Calculated properties

Q: What does PET-OMat-S (machine-learned potential) give for ZrRhPdCu (Pmmm) (remark: without LO-TO splitting)?
A: The top optical phonon is 211 cm-1.

Task: estimate the r2SCAN meta-GGA result for alpha-NbO2 (I4_1/a) (biaxial ε_∥ = -1%, (001) plane).
Answer: volume 11.6 Å³/atom
Experimentally, unstrained NbO2 (I41/a) has a volume of 11.71 Å³/atom (diffraction).

Task: estimate the HSE06 hybrid DFT result for NaAlSiO4 (I-4).
Answer: theoretical band gap 6.71 eV

Task: estimate the DFT-LDA result for La2PbI2 (R-3m).
Answer: mean electron mass 0.35 m_e

Q: What does DFT (PBEsol) give for AgIn3Sb3 (I4mm) (P = 1.5 GPa)?
A: The density of states within about 0.2 eV of the Fermi level is 0.484 states/eV per atom.

Q: What does r2SCAN meta-GGA give for Ti6Ga2C (P4/mmm)?
A: The energy of formation is -0.55 eV/atom.

Task: estimate the PET-MAD-S 1.6 (machine-learned potential) result for PdNiGe2 (P2_1/m) ([001] axis strained uniaxially by -3.6%).
Answer: energy relative to the unstrained cell 6.569 meV/atom and uniaxial stress, positive in tension -3.746 GPa

Task: estimate the DFT (PBEsol) result for ZnGeAs2 (R3m).
Answer: density of states within about 0.2 eV of the Fermi level 0.163 states/eV per atom and mean Fermi velocity 4.532 10⁵ m/s